First-principles data

Compound	Symmetry	Case	Theory	Result	experiment
Ba2HfSe4	P21/m	-	HSE06	effective mass of electrons 0.61 m_e	-
Li2ThBi2	P-3m1	at p = 3 GPa	HSE06	effective mass of electrons 0.29 m_e	-
FeCo2Al	P4/mmm	-	PBEsol	E_f -0.32 eV/atom	FeCo2Al (alloy, Pm-3m): formation enthalpy -90 kJ/mol (298 K, high-temperature direct synthesis calorimetry)
calcium scandate	Fd-3m	-	HSE06	bulk modulus B0 146 GPa	-
ordered RbSr0.5Ca0.5As0.5P0.5	Pm	+3% uniaxial deformation along [100]	r²SCAN	cell volume per atom 36.8 Å³/atom	-
ZrNH	P42/mmc	-	OFR2	calculated band gap 0.00 eV	-
MnFePdNi5	P4/mmm	-	PBEsol	E_f -0.07 eV/atom	-
Cs2InCrCl6	Fm-3m	at the lattice parameters of Cs2InCrBr6	HSE06	calculated band gap 3.12 eV	-
NbVB6	Cm	on the lattice of MnVB6	TPSS	electronic density of states near the Fermi level (within about 0.2 eV) 0.145 states/eV per atom	-
C4H12F4O2S2Pb2	P-1	at p = 4.5 GPa	rVV10	cell volume per atom 9.7 Å³/atom	-
Mo2Co3Si4	Imm2	biaxial ε∥ = +3.6%, (001) plane	PBEsol	electronic density of states near the Fermi level (within about 0.2 eV) 0.743 states/eV per atom; E(ε) − E(0) 34.84 meV per atom; direction-averaged in-plane stress σip (positive for tension) 11.11 GPa	-
ScBiO4	Cmmm	-	LDA	bulk modulus B0 174 GPa	-